Task: estimate the r2SCAN result for NiBe<sub>3</sub>P<sub>2</sub> (Pn-3m, no. 224).
Answer: net moment 0.00 μB per atom

Q: What does r2SCAN give for K3AgNiO3 (I4mm)?
A: The density is 3.42 g/cm³, the energy above competing phases is 93 meV/atom and the cohesive energy is 3.41 eV/atom.

Task: estimate the r2SCAN result for MoRe<sub>3</sub>P<sub>2</sub> (Pmn2<sub>1</sub>, no. 31).
Answer: energy of formation -0.32 eV per atom

Task: estimate the r2SCAN result for CrVO2 (R-3m).
Answer: volume 11.4 Å³ per atom

Task: estimate the r2SCAN result for ScAlSi (P4/nmm, no. 129).
Answer: volume 17.1 Å³ per atom

Task: estimate the r2SCAN result for Ni<sub>2</sub>Pd<sub>4</sub>As<sub>3</sub> (Amm2, no. 38).
Answer: density 9.82 g/cm³, cohesive energy 4.14 eV/atom and states at Fermi level 0.60 per eV per atom

Q: What does r2SCAN give for Lu<sub>2</sub>Zr<sub>3</sub>O<sub>9</sub> (C2, no. 5)?
A: The volume is 12.3 Å³ per atom.

Q: What does PBE give for BaTiTeO<sub>6</sub> (P-31c, no. 163) (without spin polarization)?
A: The density is 4.85 g/cm³ and the cohesive energy is 5.38 eV/atom.

Task: estimate the r2SCANh result for BaBi<sub>2</sub>O<sub>6</sub> (P-31m, no. 162).
Answer: theoretical least direct gap 2.81 eV, theoretical band gap with spin-orbit coupling 2.78 eV, density 6.95 g/cm³ and energy above competing phases -5 meV/atom
In experiments on it, the optical gap is 1.93 eV (diffuse reflectance).

Task: estimate the r2SCAN result for MnAs (I4/mmm, no. 139).
Answer: energy of formation -0.29 eV per atom
When MnAs (kaneite, P63/mmc) is measured, the formation enthalpy is -57.3 kJ/mol (single crystal, 298.15 K).

Q: What does r2SCAN give for Li2Co3Mn5Se10 (C222)?
A: The energy of formation is -0.75 eV per atom.

Q: What does r2SCAN+rVV10 give for K<sub>2</sub>PtF<sub>4</sub> (P4/mmm, no. 123)?
A: The volume is 17.6 Å³ per atom.

Q: What does r2SCAN give for Nb<sub>3</sub>O<sub>7</sub> (I-4m2, no. 119)?
A: The volume is 13.7 Å³ per atom.

Task: estimate the r2SCAN result for RbAgF4 (I4/mcm).
Answer: density 4.08 g/cm³ and cohesive energy 3.10 eV/atom

Q: What does r2SCAN+U give for CrVO<sub>3</sub>(PO<sub>4</sub>) (P1, no. 1)?
A: The volume is 11.8 Å³ per atom.

Q: What does r2SCAN+rVV10 give for Cs<sub>6</sub>RbTlO<sub>4</sub> (P3m1, no. 156)?
A: The bulk modulus is 14 GPa.

Task: estimate the HSE06 result for K<sub>3</sub>As (R3m, no. 160).
Answer: energy of formation -0.29 eV per atom
When K3As (P63/mmc) is measured, the formation enthalpy is -190 kJ/mol (298 K, thermochemical tables).

Q: What does r2SCAN+U give for CeMnO<sub>3</sub> (Pnma, no. 62)?
A: The net moment is 1.00 μB per atom.

Q: What does r2SCAN give for EuRh<sub>4</sub>BH<sub>2</sub> (Cmmm, no. 65)?
A: The volume is 12.4 Å³ per atom.

Task: estimate the r2SCAN result for Ba<sub>3</sub>FeO<sub>5</sub> (Ibam, no. 72).
Answer: density 5.85 g/cm³ and cohesive energy 5.29 eV/atom

Task: estimate the r2SCAN result for η-carbide W<sub>3</sub>Fe<sub>3</sub>C.
Answer: net moment 1.09 μB per atom

Q: What does r2SCAN give for Ba<sub>3</sub>WB<sub>2</sub>O<sub>9</sub> (Cm, no. 8)?
A: The energy of formation is -2.90 eV per atom.

Task: estimate the r2SCAN result for orthorhombic CeCo2Ni2Si (Cccm, #66) (remark: the magnetic order is undecided).
Answer: net moment 0.00 μB per atom

Task: estimate the PBE result for KBa2VS5 (I4/mcm).
Answer: volume 28.3 Å³ per atom